Task: estimate the GGA-PBE result for MnFe2PdNi8 in P4mm ([001] axis strained uniaxially by -0.75%).
Answer: lattice constant a 3.616 Å, lattice constant c 10.65 Å, density 8.854 g/cm³, mean distance to the nearest neighbour 2.509 Å, shortest distance from Pd to its first shell of neighbours 2.557 Å and longest distance from Pd to its first shell of neighbours 2.590 Å

Task: estimate the GFN1-xTB (tight binding) result for rock-salt InN in Fm-3m.
Answer: volume 14.3 Å³ per atom
Experimentally, InN (P63mc) has a volume of 15.39 Å³/atom (diffraction).

Q: What does DFT-LDA give for simple cubic Bi?
A: The volume is 32.6 Å³ per atom.
Experiment gives Bi (R-3m) a volume of 35.07 Å³/atom (78 K, diffraction).

Q: What does PET-OMAD-S (machine-learned potential) give for cubic SrTiO3 in Pm-3m ((001) plane strained biaxially by +2%)?
A: The energy relative to the unstrained cell is 10.18 meV/atom and the mean in-plane stress, positive in tension is 6.681 GPa.